Computed values

Formula, Symmetry, Case, observed, Theory, Remark, Theoretical lowest direct band-gap energy E_dir [eV]
TeSO6, R-3, at 3 GPa, -, LDA, -, 1.921
SrZnO2, P3m1, at 0.5 GPa, "SrZnO2 (Pnma): band gap 3.95 eV (nanostructure, optical absorption edge)", revPBE, -, 1.490
ordered Sc0.5Al0.5N, I41/amd, +1.6% biaxial strain in the (001) plane, -, WC, -, 0.957
AlGa2InO6, Cm, -, -, HSE06@PBE, -, 3.772
HgKBr3, R3c, -, -, LAK, -, 0.805
ordered Ga0.5Al0.5N, Pm, -1.5% biaxial strain in the (100) plane, -, PW91, -, 2.569
Bi2OSe2, P4/nmm, -, -, r²SCAN+rVV10, -, 0.972
NbAlO4, P-4m2, at 20 GPa, -, PBE0@PBE, -, 5.105
2H-SiC, P63mc, +1.12% shear strain between [0001] and [1-100], "unstrained SiC (3C, F-43m): smallest direct gap 6.0 eV (298 K)", GW (G0W0@PBE), -, 4.995
SnSSe, Cm, "+1.6% biaxial strain in the (001) plane, other dimensions held", -, GLLB-SC, -, 1.683
AuNaBr2, R-3m, on the lattice of AgAuBr2, -, r2SCAN, -, 1.544
cubic diamond (C), -, -, "smallest direct gap 7.4 eV (diamond, 298 K)", LDA (VWN), -, 5.569
Cd3Pb2S4Se, Imm2, -, -, PBE, -, 1.270
AlAs, F-43m, on the lattice of AlP, "unstrained AlAs (zincblende, F-43m): smallest direct gap 2.95 eV (300 K)", PBE, -, 2.881
GeSi5, C2/m, +1% uniaxial strain along [010], -, HSE06, -, 1.297
InGaAlN3, P3m1, -, -, r2SCAN, -, 1.114
Ti2ZnCdO6, R3, +0.5% biaxial strain in the (0001) plane, -, PBEsol, -, 3.132
SnSi5Ge6, C2, +1% biaxial strain in the (010) plane, -, PBEsol, -, 0.488
SnZrS3Se, P3m1, -, -, LDA, -, 1.181
Ga3Fe, P42/mnm, -, -, PBE, -, 0.662
ordered Hf0.5Ti0.5O2, Pc, -, -, GW (G0W0@PBE), -, 4.683
α-CsCl, Pm-3m, +0.75% biaxial strain in the (110) plane, "unstrained CsCl (CsCl type, Pm-3m): band gap 8.3 eV (mostly low-temperature values)", HSE06@PBE, -, 6.231
ZrSSe, R3m, -, -, rev-vdW-DF2, doubtful: the gap is so narrow that the bands may be crossed or inverted, 0.877
Ca4GeN4, P21/c, -1.5% biaxial strain in the (010) plane, -, PBEsol, -, 1.493